Calculated properties

formula & symmetry & system & measured & theory & remark & result \\
\hline
Si5C3Ge2 & Cm & neutral germanium on the silicon site (GeSi) (site 1 of 5), 30-atom cell & - & r²SCAN+rVV10 & - & density of states within about 0.4 eV of the Fermi level 0.157 states/eV per atom \\
monoclinic CuF2 (001) & - & 4.7 Å film & - & r2SCAN & - & calculated band gap 0.0 eV \\
TiO2 (11-20) & P6_222 & 12.4 Å film & TiO2 (rutile, P42/mnm): mean surface energy 2.2 J/m² (anhydrous surface) & r²SCAN+D3(BJ)-ATM & doubtful: it includes the strain energy of another functional's geometry & surface energy 0.8 J/m2 \\
NbTaRu2O8 & Immm & - & - & LDA & doubtful: it includes the strain energy of another functional's geometry & energy of mixing from RuNbO4 and RuTaO4 in the Cmmm structure -0.346 meV/atom \\
HfTa & R-3m & (11-20) surface, 9.1 Å film & - & r2SCAN & doubtful: it includes the strain energy of another functional's geometry & surface energy 2.1 J/m2 \\
β-AlNi (110) & - & 18.2 Å film & work function 4.81 eV (CsCl structure (B2), (110) face, photoemission low-energy cutoff) & PBE & - & work function 4.7 eV \\
Ni2Fe3 (001) & C2/m & 11.0 Å film & - & PBE & - & mean distance to the nearest neighbour 2.453 Å; distance between the film's outermost nuclei 9.700 Å; shortest distance between two atoms 2.416 Å \\
wurtzite CdS (11-20) & P6_3mc & 12.6 Å film & bulk CdS (P63mc): band gap 2.42 eV (bulk) & PBE & - & calculated band gap 1.6 eV \\
Nb2S3Se & P3m1 & neutral S vacancy (site 4 of 6), 36-atom cell & - & PBE & doubtful & density of states within about 0.4 eV of the Fermi level 0.623 states/eV per atom \\
GaAlO3 & - & (100) film, about 12 Å thick (on the ordered crystal's own axes) & - & r2SCAN & - & ionization energy 7.2 eV \\
TiSiO4 & I-4 & - & - & HSE06 & - & calculated band gap 5.8 eV \\
SnHfO4 & P2_1/c & - & - & PBEsol & - & energy of formation -2.6 eV/atom \\
Hf2V2CN3 & C2/m & (010) surface, 6.1 Å film & - & LDA & - & calculated band gap 0.0 eV \\
CuBa2HgO4 & P4/mmm & silver-for-mercury substitution (AgHg), 1 in 4 & - & LDA & - & substitution energy 0.5 eV \\
gamma-CuI (110) & F-43m & 19.0 Å film & CuI (F-43m): electron affinity 3 eV & HSEsol & - & electron affinity 3.0 eV \\
Ga2PAs (11-20) & P3m1 & 7.8 Å film & bulk Ga2PAs (alloy, F-43m): band gap 2.0 eV (300 K) & HSE06@PBE & - & calculated band gap 2.2 eV \\
NbVAs4 & Cm & - & - & PET-OMat-S (machine-learned potential) & without LO-TO splitting & top optical phonon 287 cm-1 \\
GaIn3Te2Se2 & P3m1 & lead-for-indium substitution (PbIn) (next to 1 In and 3 Se), 1 in 12 & - & LDA & - & calculated gap between filled and empty levels 0.000 eV \\
K6Si2O7 & P2_1/c & fluorine-for-oxygen substitution (FO) (site 3 of 4), 1 in 14 & - & r2SCAN & - & substitution energy 1.5 eV \\
AlRhTh & P-62m & - & - & PBEsol & - & lowest optical phonon at the zone centre (negative if imaginary) 81.76 cm⁻¹ \\
GeSiO4 (001) & P2_1 & 14.3 Å film & - & HSE06@PBE & - & electron affinity 5.0 eV \\
RuLaSrBaO6 & R3 & - & - & MACE-MPA-0 (machine-learned potential) & - & bulk modulus 114 GPa \\
Ga8ScBa & C2/m & - & - & rev-vdW-DF2 & doubtful & density of states within about 0.2 eV of the Fermi level 0.392 states/eV per atom \\
ilmenite-type LiNbO3 & R-3 & (0001) surface, 4.7 Å film & - & PBEsol & - & surface energy 0.3 J/m2 \\